BLYP gives Al2Ga3Sb5 (R3m, rhombohedral) (+1.5% (0001) biaxial strain) a calculated E_gap of 0.0 eV. Experimentally, Al0.4Ga0.6Sb (alloy, F-43m) has a band gap of 1.16 eV (300 K, cast ingot, p-type 8.6e17 to 2.8e18 cm-3, optical). DFT (PBE) predicts that CoAlO3 (R-3) (at 9 GPa) has a calculated E_gap of 1.4 eV. GW (G0W0 from PBE) predicts that zinc-blende BP (F-43m) (-3% uniaxial strain along [111]) has a calculated min. direct gap of 3.959 eV. As measured, BP (F-43m) has a smallest direct gap of 4.25 eV (film, photo- and electroreflectance). revPBE predicts that stannous sulfide (Fm-3m, cubic) (lattice fixed to that of GeS) (remark: doubtful: so small a gap may close between the k-points) has a calculated E_gap of 0.1 eV. Experimentally, unstrained SnS (orthorhombic, Pnma) has a band gap of 1.09 eV (300 K, direct). MACE-MPA-0 (machine-learned potential) predicts that FeCoB2 (Pmn21) (-0.75% biaxial strain in the (010) plane) has a ΔE vs. the undeformed cell of 1.299 meV per atom and a ⟨σ∥⟩ (tension positive) of -3.634 GPa. DFT (PBE) predicts that silver monobromide (Fm-3m, cubic) has a calculated E_gap of 1.0 eV. Experimentally, it has a band gap of 2.5 eV (powder, UV-vis diffuse reflectance). DFT (PBE) gives Nb3AsP2 (Imm2) (-1% uniaxial strain along [100]) a ΔE vs. the undeformed cell of 1.210 meV per atom and a uniaxial stress σ (positive in tension) of -2.128 GPa. DFT (PBE) predicts that AuGaTe2 (I4/mcm) has a lattice constant a of 7.652 angstrom, a c lattice constant of 6.910 angstrom, a density of 8.567 g/cm^3 and an avg. NN distance rNN of 2.857 angstrom. GW (G0W0 from PBEsol) predicts that Zn4S3Se (P3m1) has a calculated min. direct gap of 2.674 eV. MEAM (force field) gives Ni3Fe3Mn2 (Pmm2, orthorhombic) a lowest Γ-point phonon frequency excluding acoustic modes (imaginary reported as negative) of 42.13 cm⁻¹. GLLB-SC predicts that Ga5InN6 (Cm, monoclinic) (uniaxial ε_[001] = +3%, ε⊥ = 0) has an effective mass of electrons of 0.14 mₑ. PET-OMat-S (machine-learned potential) predicts that Al3Ni5 (Cmmm, orthorhombic) (-2% (001) biaxial strain) has a V/N of 11 Å^3/atom.